{"compound": "monoclinic ZrHfSe2Te2", "space_group": "P2/m", "method": "PBE+D3(BJ)", "unit cell dimension a [Å]": 6.397, "unit-cell parameter b [Å]": 3.759, "c [Å]": 6.590, "mass per unit volume [g/cm3]": 7.159, "⟨d_NN⟩ [Å]": 2.741, "conventional unit cell angle β [degrees]": 91.72}
{"compound": "NbSiC2", "space_group": "P3m1", "system": "P substituting for C (next to 3 Si), 1 in 16", "method": "PBE", "unit cell dimension a [Å]": 3.241, "c [Å]": 11.21, "mean dopant–neighbour distance over the 3 closest atoms [Å]": 2.219, "change in cell volume per atom [%]": 3.081}
{"compound": "monoclinic Al2PAs", "space_group": "Pm", "system": "S incorporated on the P sublattice (S(P)) (site 1 of 3), x_S = 8.33%", "method": "r2SCAN", "unit cell dimension a [Å]": 6.823, "unit-cell parameter b [Å]": 3.932, "c [Å]": 9.644, "mean dopant–neighbour distance over the 4 closest atoms [Å]": 2.461, "change in cell volume per atom [%]": -0.360}
{"compound": "Ta2NbAl9", "space_group": "Fmmm", "method": "PBE", "unit cell dimension a [Å]": 5.453, "unit-cell parameter b [Å]": 8.588, "c [Å]": 16.36}
{"compound": "TaMoS2Se2", "space_group": "P3m1", "system": "P substituting for S (next to 3 Ta), 1 in 8", "method": "PBE+D3(BJ)", "unit cell dimension a [Å]": 3.292, "c [Å]": 12.28, "mean dopant–neighbour distance over the 3 closest atoms [Å]": 2.444, "change in cell volume per atom [%]": -0.117}
{"compound": "cubic PtHfSi", "space_group": "F-43m", "method": "PBE", "unit cell dimension a [Å]": 6.096}
{"compound": "orthorhombic Zn2CdMgO4", "space_group": "Amm2", "method": "r2SCAN", "unit cell dimension a [Å]": 3.321, "unit-cell parameter b [Å]": 7.856, "c [Å]": 8.274}
{"compound": "D023 ZrAl3", "space_group": "I4/mmm", "system": "Y substituting for Zr, 25% Y", "method": "r2SCAN", "unit cell dimension a [Å]": 4.042, "c [Å]": 17.35, "mean dopant–neighbour distance over the 12 closest atoms [Å]": 2.955, "change in cell volume per atom [%]": 3.021}
{"compound": "SnNb3S8", "system": "atomically thin sheet", "method": "PBEsol", "unit cell dimension a [Å]": 7.035, "⟨d_NN⟩ [Å]": 2.473, "thickness between the outermost atoms [Å]": 2.909, "mean interatomic distance between sulfur and its 3 nearest neighbouring atoms [Å]": 2.497}
{"compound": "Ni2GaSb", "space_group": "Pmn21", "method": "PBEsol", "unit cell dimension a [Å]": 3.635, "unit-cell parameter b [Å]": 5.532, "c [Å]": 5.870, "mass per unit volume [g/cm3]": 8.690, "⟨d_NN⟩ [Å]": 2.421, "shortest interatomic distance [Å]": 2.385}
{"compound": "trigonal SnHfS4", "space_group": "P-3m1", "method": "PBE+D3(BJ)", "unit cell dimension a [Å]": 3.637, "c [Å]": 11.56}
{"compound": "rhombohedral Al2Ga2P3Sb", "space_group": "R3m", "system": "As incorporated on the Sb sublattice (As(Sb)), sublattice concentration 1/4", "method": "LDA", "unit cell dimension a [Å]": 3.930, "c [Å]": 38.58, "mean dopant–neighbour distance over the 4 closest atoms [Å]": 2.414, "change in cell volume per atom [%]": -1.587}
{"compound": "W2MoSi6", "space_group": "Fmmm", "method": "r2SCAN", "unit cell dimension a [Å]": 4.541, "unit-cell parameter b [Å]": 7.809, "c [Å]": 13.62}
{"compound": "orthorhombic LiNO2", "space_group": "Imm2", "method": "PBE", "unit cell dimension a [Å]": 3.290, "unit-cell parameter b [Å]": 5.145, "c [Å]": 5.055, "mass per unit volume [g/cm3]": 2.055, "⟨d_NN⟩ [Å]": 1.521, "shortest interatomic distance [Å]": 1.271}
{"compound": "Ga5Sb4Bi", "space_group": "R3m", "method": "PBE", "unit cell dimension a [Å]": 4.434, "c [Å]": 54.15, "mass per unit volume [g/cm3]": 5.643, "⟨d_NN⟩ [Å]": 2.701, "shortest interatomic distance [Å]": 2.692}
{"compound": "AgO4I", "space_group": "I-42m", "method": "r²SCAN+D3(BJ)", "unit cell dimension a [Å]": 5.183}
{"compound": "orthorhombic CoAs", "space_group": "Pnma", "method": "PBE", "unit cell dimension a [Å]": 5.277, "unit-cell parameter b [Å]": 3.503, "c [Å]": 5.868, "mass per unit volume [g/cm3]": 8.197, "⟨d_NN⟩ [Å]": 2.316, "shortest interatomic distance [Å]": 2.316, "measured": "a = 5.28 Å (orthorhombic MnP-type, 300 K, Pnma setting, powder XRD, on the paper's own axes), density = 8.22 g/cm³ (orthorhombic, 298 K)"}
{"compound": "hexagonal TiHfB4", "space_group": "P6/mmm", "method": "r2SCAN", "unit cell dimension a [Å]": 3.083, "c [Å]": 6.708}
{"compound": "trigonal TiSi5C6", "space_group": "P3m1", "system": "N incorporated on the C sublattice (N(C)) (site 6 of 6), x_N = 16.7%", "method": "PBEsol", "unit cell dimension a [Å]": 3.095, "c [Å]": 15.34, "mean dopant–neighbour distance over the 4 closest atoms [Å]": 1.924, "change in cell volume per atom [%]": -1.373}
{"compound": "orthorhombic Fe2Ru", "space_group": "Fmmm", "method": "PBE", "unit cell dimension a [Å]": 2.864, "unit-cell parameter b [Å]": 4.282, "c [Å]": 12.44, "mass per unit volume [g/cm3]": 9.261, "⟨d_NN⟩ [Å]": 2.477, "shortest interatomic distance [Å]": 2.434}
{"compound": "monoclinic SnTiS2Se2", "space_group": "Pm", "method": "PBE+D3(BJ)", "unit cell dimension a [Å]": 5.876, "unit-cell parameter b [Å]": 3.538, "c [Å]": 6.447, "mass per unit volume [g/cm3]": 4.815, "⟨d_NN⟩ [Å]": 2.507, "conventional unit cell angle β [degrees]": 90.37}
{"compound": "WSeTe", "system": "atomically thin sheet", "method": "r2SCAN", "unit cell dimension a [Å]": 3.434, "thickness between the outermost atoms [Å]": 3.459}
{"compound": "tetragonal SnInAu6", "space_group": "P4/mmm", "method": "PBEsol", "remark": "doubtful: the k-mesh, or the interpolation on it, may be too coarse", "unit cell dimension a [Å]": 4.180, "c [Å]": 8.337}
{"compound": "1T-HfSe2", "space_group": "P-3m1", "method": "PBE+D3(BJ)", "unit cell dimension a [Å]": 3.715, "c [Å]": 6.067, "mass per unit volume [g/cm3]": 7.704, "⟨d_NN⟩ [Å]": 2.669, "average spacing between neighboring layers [Å]": 6.067, "measured": "a = 3.748, c = 6.159 Å (octahedral coordination), density = 7.46 g/cm³"}